Calculated properties

Ni5AgIn9 in P31m by r2SCAN meta-GGA => unit-cell parameter a 7.670 Å, cell parameter along the c axis 5.386 Å, density 8.682 g/cm3, ⟨dNN⟩ 2.648 Å, minimum first-shell distance around In 2.610 Å, maximum distance from In to its first-shell neighbors 3.330 Å
Sc4InAl2N7 in R-3m, P = 4.5 GPa by r2SCAN meta-GGA => unit-cell parameter a 3.103 Å, cell parameter along the c axis 53.00 Å, density 5.033 g/cm3, ⟨dNN⟩ 2.177 Å, minimum first-shell distance around Al 2.106 Å, maximum distance from Al to its first-shell neighbors 2.126 Å
Zr2HfPdSi4 in Pm, uniaxial strain ε = +2.4% along [100] by r2SCAN meta-GGA => unit-cell parameter a 5.279 Å, b 3.720 Å, cell parameter along the c axis 7.009 Å, density 7.003 g/cm3, ⟨dNN⟩ 2.556 Å, minimum first-shell distance around Zr 2.715 Å
Pb4GaTaO8 in Cmmm, at 6 GPa by r2SCAN meta-GGA => unit-cell parameter a 5.499 Å, b 12.80 Å, cell parameter along the c axis 5.494 Å, density 10.37 g/cm3, ⟨dNN⟩ 2.105 Å, minimum first-shell distance around Pb 2.377 Å
C10H4N2S2 in P21/c by r²SCAN+D3(BJ) => unit-cell parameter a 3.818 Å, b 9.744 Å, cell parameter along the c axis 11.79 Å, density 1.639 g/cm3, ⟨dNN⟩ 1.238 Å, conventional unit-cell parameter β 92.39 degrees; vs measured: a = 3.908, b = 9.883, c = 12.009 Å (single crystal, 293 K, single-crystal X-ray diffraction, on the paper's own axes)
V2CSb in P63/mmc by r2SCAN meta-GGA => unit-cell parameter a 3.177 Å, cell parameter along the c axis 12.40 Å, density 7.220 g/cm3, ⟨dNN⟩ 2.255 Å, minimum first-shell distance around V 2.065 Å, maximum distance from V to its first-shell neighbors 2.065 Å
SiSSe in P21/c, -2% uniaxial strain along [001] by HSE06+D3 => unit-cell parameter a 6.581 Å, b 8.024 Å, cell parameter along the c axis 6.067 Å, density 2.971 g/cm3, ⟨dNN⟩ 2.174 Å, minimum first-shell distance around S 2.130 Å; vs measured: unstrained SiSSe (phase not stated): density = 2.63 g/cm³ (orthorhombic, shock-synthesised)
C8H12O4 in P-1 by r²SCAN+D3(BJ) => unit-cell parameter a 5.674 Å, b 5.938 Å, cell parameter along the c axis 6.197 Å, density 1.506 g/cm3, ⟨dNN⟩ 1.119 Å, minimum first-shell distance around O 0.972 Å
In2Ga2STe5 in Cm, +1.5% biaxial strain in the (100) plane by HSE06 hybrid DFT => unit-cell parameter a 14.08 Å, b 4.264 Å, cell parameter along the c axis 12.44 Å, density 5.092 g/cm3, ⟨dNN⟩ 2.604 Å, minimum first-shell distance around S 2.519 Å
ethanenitrile in P21/c by r²SCAN+D3(BJ) => unit-cell parameter a 3.871 Å, b 7.958 Å, cell parameter along the c axis 7.643 Å, density 1.170 g/cm3, ⟨dNN⟩ 1.112 Å, conventional unit-cell parameter β 98.15 degrees; vs measured: a = 4.102, b = 8.244, c = 7.97 Å (single crystal, 201 K, single-crystal X-ray diffraction, on the paper's own axes)
Nb4Al3 in I4/mmm, under biaxial strain of -1.5% in the (001) plane by r2SCAN meta-GGA => unit-cell parameter a 3.379 Å, cell parameter along the c axis 20.91 Å, density 6.295 g/cm3, ⟨dNN⟩ 2.776 Å, minimum first-shell distance around Nb 2.743 Å, maximum distance from Nb to its first-shell neighbors 3.379 Å
Ta2Nb7 in C2/m, at 2 GPa by r2SCAN meta-GGA (remark: doubtful: the k-mesh, or the interpolation on it, may be too coarse) => unit-cell parameter a 13.69 Å, b 4.643 Å, cell parameter along the c axis 5.419 Å